## rhombohedral NiCo4Si10 (R-3m, rhombohedral)
PW91 results
remark: doubtful: it includes the strain energy of another functional's geometry
ΔHf: -0.42 eV atom⁻¹

## orthorhombic Ti3ScN4 (Cmmm, orthorhombic), substitutional C impurity at the N site (next to 1 Sc and 5 Ti), 6.25% C
DFT-PBEsol results
density of states N(E) averaged over approximately EF ± 0.4 eV: 0.353 states/eV per atom

## TiO2(B) (C2/m), (001) surface, 6.3 Å film
LAK results
IP: 7.28 eV
experiment: TiO2 (P42/mnm): ionisation energy = 7.36 eV (single crystal, (001) face, photoelectron spectroscopy)

## chalcopyrite ZGP, (110)-oriented surface, 5.8 Å film
r²SCAN+D3(BJ) results
remark: doubtful: it includes the strain energy of another functional's geometry
γ_surf: 1.07 J/m²